Calculated properties

formula & system & functional & calculated Eg (direct) [eV] & measured \\
\hline
anatase-type zirconium oxide(001) slab & d_slab = 5.3 Å & HSE06@PBE & 5.740 & bulk ZrO2 (monoclinic, P21/c): smallest direct gap 5.3 eV (electron energy loss spectroscopy) \\